Experimentally, unstrained CuCl (P63mc) has a volume of 21.25 Å³/atom (diffraction). Within SevenNet-l3i5 (machine-learned potential), β-copper(I) chloride (-0.5% biaxial strain in the (0001) plane) is found to have an average volume per atom of 19.6 Å3/atom.